Simulation summary

PBE gives LuTaO4 in P-4m2 (remark: without LO-TO splitting) a highest zone-center phonon of 649 cm-1.
LDA predicts that sphalerite (zinc sulphide) (ε_biax = +1% in the (001) plane) (remark: without LO-TO splitting) has a highest zone-center phonon of 290 cm-1. Measurements on unstrained ZnS (F-43m) find a highest zone-centre phonon of 276.9 cm⁻¹ (inelastic neutron scattering at room temperature).